Simulation summary

1. rhombohedral GeBiSbTe₄ (space group R3m, no. 160), uniaxial strain ε = -1.2% along [11̄00]: rev-vdW-DF2 (remark: doubtful: the k-points may have missed a band edge, or a crossing of bands) calculated lowest direct bandgap 0.387 eV [measured: unstrained GeBiSbTe4 (trigonal, R-3m): band gap 0.2 eV]
2. orthorhombic LiC (space group Immm): DFT (PBEsol) (remark: without LO-TO splitting) highest-frequency Γ mode without LO–TO splitting 1888 1/cm [measured: highest zone-centre phonon 1872 cm⁻¹ (powder, Raman at room temperature)]
3. tetragonal ZnSn<sub>3</sub>O<sub>4</sub> (space group I4mm): optB88-vdW V/N 18.4 Å³/atom
4. tetragonal La<sub>2</sub>ScAlO<sub>6</sub> (space group P4/mmm), at p = 2.5 GPa: r2SCAN meta-GGA lowest ω<sub>opt</sub>(Γ) (< 0 if imaginary) -92.79 1/cm
5. tetragonal MnCo (space group P4/mmm): DFT (PBEsol) density of electronic states g(E) within roughly 0.4 eV on either side of the Fermi level 1.227 states/eV per atom, largest local spin magnetic moment μ<sub>spin</sub> 1.473 μ_B
6. rhombohedral ordered In<sub>0.2</sub>Ga<sub>0.8</sub>N (space group R3m): optB88-vdW (remark: doubtful: it includes the strain energy of another functional's geometry) ΔE<sub>f</sub> -0.58 eV/atom
7. orthorhombic NaCdSb (space group Pnma), -0.8% equibiaxial strain in (001): DFT (PBEsol) longest Cd bond length in the first coordination shell 2.952 Å, strain perpendicular to the (001) plane 0.683 %
8. rhombohedral ordered CdS<sub>0.4</sub>Se<sub>0.2</sub>Te<sub>0.4</sub> (space group R3m), uniaxial strain ε = -0.75% along [0001]: Stillinger-Weber (force field) E<sub>strain</sub> 0.408 meV per atom, applied uniaxial stress (σ > 0 for tension) -0.606 GPa